Computed values

compound, space group, theory, remark, result, measured
NiCoF6, No. 14, r2SCAN+U, -, largest atomic moment 1.70 μB; magnetisation 0.39 T; lead of parallel spins over the best other order 14 meV per magnetic atom, -
NaMo2O4, P-1, r2SCAN+U, -, largest atomic moment 1.74 μB; magnetisation 0.00 T, -
joegoldsteinite (MnCr2S4), -, r2SCAN+rVV10, -, largest atomic moment 4.11 μB; magnetisation 0.55 T; lead of parallel spins over the best other order -7 meV per magnetic atom, "ordered moment 4.7 μB (powder, for Mn, 4.2 K, neutron diffraction), saturation moment per atom 0.171 μB (spinel, 1.5 K, extrapolated to zero field, magnetization)"
Ba2CrRuO6, No. 166, r2SCAN, -, largest atomic moment 2.13 μB; magnetisation 0.00 T, -
CaLaCrO4, No. 39, PBE, -, largest atomic moment 2.17 μB; magnetisation 0.00 T; lead of parallel spins over the best other order -141 meV per magnetic atom, -
Y6Fe9Co4Sb, No. 140, r2SCAN, the magnetic order is undecided, largest atomic moment 2.76 μB; magnetisation 0.00 T; size of the spin polarisation at Fermi level 0.0 %; lead of parallel spins over the best other order -3 meV per magnetic atom, -
RuIrZn2, No. 166, r2SCAN, -, largest atomic moment 0.90 μB; magnetisation 0.00 T; size of the spin polarisation at Fermi level 0.0 %; lead of parallel spins over the best other order -18 meV per magnetic atom, -
MnFe2CoRh2, No. 164, r2SCAN, -, largest atomic moment 3.77 μB; magnetisation 2.06 T; size of the spin polarisation at Fermi level 25 %; lead of parallel spins over the best other order 126 meV per magnetic atom, -
NaCr2O4, No. 12, PBE, -, largest atomic moment 1.96 μB; lead of parallel spins over the best other order -9 meV per magnetic atom, -
NaLiRu2O6, R-3, r2SCAN, -, largest atomic moment 1.30 μB; magnetisation 0.00 T, -
CrF2, No. 14, r2SCANh, -, largest atomic moment 3.11 μB; magnetisation 0.00 T; lead of parallel spins over the best other order -1 meV per magnetic atom, "ordered moment 3.6 μB (for Cr, give or take 0.2, at 1.9 K, by neutron diffraction, on a powder)"
CsCo2F7, No. 123, r2SCAN+U, the magnetic order is undecided, largest atomic moment 3.08 μB; magnetisation 0.00 T, -
EuPdIn, No. 62, PBE, -, largest atomic moment 6.72 μB; magnetisation 0.00 T; size of the spin polarisation at Fermi level 0.0 %; lead of parallel spins over the best other order -1 meV per magnetic atom, -
MnNi2Be2, No. 123, r2SCAN, the magnetic order is undecided, largest atomic moment 3.62 μB; magnetisation 0.00 T; size of the spin polarisation at Fermi level 0.0 %, -
VI2, No. 227, r2SCAN, -, largest atomic moment 2.71 μB; magnetisation 0.35 T; lead of parallel spins over the best other order 0.0 meV per magnetic atom, -
Li2MnSiO4, No. 121, r2SCAN+U, -, largest atomic moment 4.09 μB; magnetisation 0.00 T; lead of parallel spins over the best other order -5 meV per magnetic atom, -
Li3Ni4CoO8, C2/m, r2SCAN, the magnetic order is undecided, largest atomic moment 1.59 μB; magnetisation 0.17 T; size of the spin polarisation at Fermi level 100 %; lead of parallel spins over the best other order -63 meV per magnetic atom, -
Cu(OH)F, No. 19, r2SCAN+rVV10, -, largest atomic moment 0.70 μB; magnetisation 0.00 T; lead of parallel spins over the best other order -19 meV per magnetic atom, -
BaCoMnOSe2, No. 11, r2SCAN, -, largest atomic moment 3.66 μB; magnetisation 0.00 T; lead of parallel spins over the best other order -170 meV per magnetic atom, -
MnCo2Ga5, No. 84, r2SCAN, -, largest atomic moment 3.78 μB; magnetisation 0.00 T; size of the spin polarisation at Fermi level 0.0 %; lead of parallel spins over the best other order -49.2 meV per magnetic atom, -
RbNiZrF7, No. 38, r2SCAN+U, -, largest atomic moment 1.76 μB; magnetisation 0.00 T; lead of parallel spins over the best other order -16 meV per magnetic atom, -
Sc2Cl3, No. 182, r2SCAN, the magnetic order is undecided, largest atomic moment 0.23 μB; magnetisation 0.00 T; size of the spin polarisation at Fermi level 81 %; lead of parallel spins over the best other order 2 meV per magnetic atom, -
CsFeCrF6, No. 74, r2SCAN+U, -, largest atomic moment 3.45 μB; magnetisation 0.00 T; lead of parallel spins over the best other order -12 meV per magnetic atom, -
LaPd3Si2, No. 74, r2SCAN, -, largest atomic moment 0.10 μB; magnetisation 0.03 T; size of the spin polarisation at Fermi level 1 %; lead of parallel spins over the best other order 10 meV per magnetic atom, -
tetragonal perovskite BiCoO3, -, r2SCAN+U+rVV10, -, largest atomic moment 2.73 μB; magnetisation 0.00 T; lead of parallel spins over the best other order -154 meV per magnetic atom, "ordered moment 3.24 μB (tetragonal perovskite, for Co, 5 K, neutron powder diffraction)"
TlNiCoSe2, No. 119, r2SCAN, -, largest atomic moment 1.99 μB; magnetisation 0.00 T; size of the spin polarisation at Fermi level 0.0 %; lead of parallel spins over the best other order -11 meV per magnetic atom, -
U3ON2, No. 12, r2SCAN, -, largest atomic moment 1.80 μB; magnetisation 0.00 T; size of the spin polarisation at Fermi level 0.0 %; lead of parallel spins over the best other order -28 meV per magnetic atom, -
NaLa2NiO6, R-3, r2SCAN+U, -, largest atomic moment 0.17 μB; magnetisation 0.10 T; size of the spin polarisation at Fermi level 100 %; lead of parallel spins over the best other order 56 meV per magnetic atom, -
Al3CrO6, No. 148, r2SCAN+U, -, largest atomic moment 2.41 μB; magnetisation 0.00 T; lead of parallel spins over the best other order -1 meV per magnetic atom, -
Ni8Sn, No. 139, r2SCAN, -, largest atomic moment 0.66 μB; magnetisation 0.47 T; size of the spin polarisation at Fermi level 60 %; lead of parallel spins over the best other order 26 meV per magnetic atom, -
Li3Sc3Nb2C4, No. 164, r2SCAN, -, largest atomic moment 0.12 μB; magnetisation 0.06 T; size of the spin polarisation at Fermi level 2 %, -
Co3PtH, No. 221, r2SCAN, -, largest atomic moment 1.77 μB; magnetisation 1.30 T; size of the spin polarisation at Fermi level 60 %; lead of parallel spins over the best other order 103 meV per magnetic atom, -